Computed values

| compound | symmetry | case | functional | result | expt. |
|---|---|---|---|---|---|
| S2 Ti1 | R-3m | - | LDA | volume 19.3 Å³/atom | S2 Ti1 (C2/m): volume 39.12 Å³/atom (diffraction) |
| Bi1 Ca2 K2 Sb1 | P4mm | - | r2SCAN | formation energy -0.93 eV/atom | - |
| K1 Lu2 Nb1 O6 | P21/c | - | MACE-MPA-0 (machine-learned potential) | shear modulus (Hill average) 54.49 GPa; Young's modulus (Hill average) 137.5 GPa; Poisson's ratio (Hill average) 0.262; longitudinal speed of sound in a polycrystal 5.007 km/s; transverse speed of sound in a polycrystal 2.844 km/s; elastic Debye temperature 388.3 K | - |
| Au2 Ge1 S2 Se2 Sr1 | P21212 | P21212 order with 46% unlike pairs | HSE06 | volume 28.2 Å³/atom | - |
| C4 F6 | R-3m | at 6 GPa | HSE06+D3 | volume 10.6 Å³/atom | - |
| Co3 Pd1 Pt1 | Imm2 | - | PBEsol | net magnetic moment 1.20 μB/atom | - |
| Mg1 Na1 Sb1 | P4/nmm | +2% uniaxial strain along [110], other dimensions held | PET-OMAD-S+D3(BJ) (machine-learned potential) | energy relative to the unstrained cell 1.620 meV/atom; uniaxial stress, positive in tension 1.001 GPa | - |
| In3Al2N2P3 | R3m | -1% biaxial strain in the (0001) plane | PET-MAD-S 1.6 (machine-learned potential) | volume 18.9 Å³/atom | - |